DFT results

compound; space group; case; measured; functional; result
hexagonal Ga₂NP; P6̄m2, hexagonal; on the lattice of Al2NP; -; rev-vdW-DF2; calculated band-gap energy 0.0 eV
orthorhombic Fe₃NiO₄; Pmmm, orthorhombic; -; -; GGA-PBEsol; "a-axis length 3.005 Å; b 4.230 Å; lattice parameter c 5.954 Å; ρ_calc 6.369 g cm⁻³; average nearest-neighbor distance 2.107 Å; shortest O–neighbor distance in the first coordination shell 2.095 Å"
trigonal Se; P3₂21, trigonal; -; band gap 1.8 eV (298 K); WC; calculated band-gap energy 0.4 eV
trigonal Ti₃MoS₂Se₆; P3m1, trigonal; on the lattice of W3MoS2Se6; -; rev-vdW-DF2; calculated band-gap energy 0.0 eV
Mg3ZnO4; P4/mmm; -; -; optB88-vdW; average volume per atom 10 A^3/atom
TiSe₂; -; 2D slab, +3% biaxial strain in its plane; -; GGA-PBEsol; "DOS within ~0.2 eV of EF 0.239 states/eV per atom; E(ε) − E(0) 12.56 meV per atom; average in-plane stress (tensile positive) 1.975 N/m"
trigonal WMoS₄; P3̄m1, trigonal; -; WMoS4 (alloy, P63/mmc): band gap 1.4 eV (photoluminescence at ambient conditions); HSE; calculated band-gap energy 1.4 eV
rhombohedral PbSnSe₂; R3̄m, rhombohedral; -; -; PET-OMat-S (machine-learned potential); "VRH shear modulus G 23.01 GPa; Young's modulus (Voigt–Reuss–Hill average) 59.16 GPa; C11 74.90 GPa; C12 24.64 GPa; C13 37.75 GPa; C33 63.68 GPa"